NbHf$_4$C$_4$ (space group I4/m, No. 87) was studied in Eliashberg theory (on r2SCAN's linear response, with PBEsol's spin-orbit correction), where its Sommerfeld constant from r2SCAN with any spin-orbit coupling correction included equals 16.66 mJ/(mol K²), its anisotropic Eliashberg Tc with the r2SCAN functional (incl. SOC correction, if any) equals 4.0 K, its λ$_e$-ph equals 0.56, its superconducting T$_c$ within the isotropic approximation to Eliashberg theory equals 3.2 K, its superconducting gap variation across the Fermi surface (r2SCAN, SOC-corrected where applicable) equals 81 % and its defect-free London length λ$_L$ calculated with r2SCAN, including the spin-orbit correction if any equals 65 nm.

Within r2SCAN, Pd8In2Po (space group P4/mmm) is found to have a magnetic moment of 0.0 μB per atom.

Within r2SCAN+rVV10, CdDyCsTe$_3$ (space group Cmcm, No. 63) (remark: 4f moments left out) is found to have a magnetic moment of 0.0 μB per atom.

Within HSEsol, ScSbTe (space group Pnma, No. 62) is found to have a mean atomic volume of 24 Å³ per atom.

Within HSEsol, MoSnO$_4$ (space group I4$_1$md, No. 109) (remark: without LO-TO splitting) is found to have a maximum zone-center phonon frequency (no LO-TO splitting) of 777 1/cm. In experiments on MoSnO4 (P213), the highest zone-centre phonon is 911 cm⁻¹ (nanostructure, Raman).

Within r2SCAN+rVV10, TiP-type HfAs is found to have a current spin polarization P (majority minus minority) of 0.00 %, an rms electron velocity at the Fermi level of 4.86 10⁵ m/s, a minimum plasma energy ħω_p over all directions of 2.36 eV, a ρ$_{0λ}$ of 27.9 10⁻¹⁶ Ω m², a ρ × λ (best axis) of 24.1 10⁻¹⁶ Ω m² and a resistivity–mean free path product along the least favorable axis of 40.8 10⁻¹⁶ Ω m².

Within r2SCAN, TiAs (space group P6$_3$/mmc, No. 194) is found to have a r2SCAN electron-phonon resistivity at 300 K in the lowest-resistivity direction, including any SOC correction of 33.11 μΩ cm.

Within the bands' velocities (r2SCAN, with PBEsol's spin-orbit correction), Ta$_2$Hf$_2$C$_3$ (space group R$\bar{3}$m, No. 166) (spin-orbit: if heavy) is found to have a Drude plasma energy at the r2SCAN level, with any correction for the spin-orbit interaction of 3.72 eV.

Within r2SCAN+rVV10, Mn3FeS6 (space group R-3) is found to have a formation enthalpy of -0.8 eV atom⁻¹.

Within r2SCAN, a SnBi$_6$O$_{12}$(21$\bar{3}$1) slab (space group R$\bar{3}$, No. 148) is found to have a work function φ of 5.4 eV.

CuSe2 (space group Pa-3) was studied in linear response in PBEsol, where its λ$_e$-ph equals 0.66.

Within r2SCAN, a SnRhTh(11$\bar{2}$1) slab (space group P$\bar{6}$2m, No. 189) is found to have an E$_{surf}$ of 1.2 J m⁻².

Within r2SCAN, harmonic, Mg$_2$BaSi$_2$O$_7$ (space group C2/c, No. 15) is found to have a frequency of the lowest-lying optic mode at the Brillouin-zone centre (r²SCAN, imaginary taken as negative) of 54 1/cm, a frequency of the top phonon branch at Γ at the r2SCAN level, ignoring LO-TO splitting of 1041 1/cm, a r2SCAN minimum phonon frequency ω$_{min}$ over cell-doubling modes (< 0 if imaginary) of 32 1/cm, a r²SCAN minimum phonon frequency (negative if imaginary, otherwise set to 0) of 0 1/cm, a r²SCAN maximum phonon frequency ω$_{max}$ of 1059 1/cm and a r²SCAN mean phonon frequency of 448 1/cm.

Within G0W0@r2SCAN, Pb$_3$TlSe$_4$ (space group Pm$\bar{3}$m, No. 221) is found to have a G0W0 band narrowing at the Fermi level (r2SCAN starting point) of -7 %, a r2SCAN+G0W0 occupied QP bandwidth of 8.93 eV and a G0W0 quasiparticle weight at the Fermi level (r2SCAN starting point) of 0.711.

Within r2SCAN, with independent particles, Ag3Au2 (space group P-1) is found to have a film extinction coefficient at 193 nm of 1.19 and a thin-film refractive index (n) at λ = 193 nm of 1.23.

The (001) surface of BiInS3 (space group Pnma) was studied in r2SCAN+rVV10, where its ionization potential equals 6.2 eV.

Within strained cells' levels (r2SCAN, without spin-orbit coupling), HgBeTe2 (space group I-42d) (temperature: 600, bands: hse06, carriers: electrons, doping: 19) is found to have a deformation potential constant E$_1$ for electrons of 3.8 eV.

Within HSE06, NbCu$_3$Te$_2$Se$_2$ (space group Cmm2, No. 35) is found to have a formation enthalpy of -0.5 eV atom⁻¹.

Within r2SCANh, Dy12Ge5S28 (space group P1) (remark: 4f levels left out) is found to have a theoretical E$_g$ (with SOC) of 1.95 eV.

Gd2Mn2C3 (space group C2/m) was studied in r2SCAN, where its shear modulus G equals 72 GPa and its tensile modulus equals 183 GPa.

a defect chalcopyrite Ga$_2$HgSe$_4$(101) slab (space group I$\bar{4}$, No. 82) was studied in r2SCAN, where its E$_{surf}$ equals 0.4 J m⁻².

Within r2SCAN, Ir$_2$NiSc$_4$ (space group R$\bar{3}$m, No. 166) is found to have a formation enthalpy of -0.8 eV atom⁻¹.

Within r2SCAN, CuSc$_2$Se (space group Cmcm, No. 63) is found to have a formation enthalpy of -1.0 eV atom⁻¹.

AsSeS (space group C2/m, No. 12) was studied in vdW-DF-cx, where its formation enthalpy equals -0.1 eV atom⁻¹.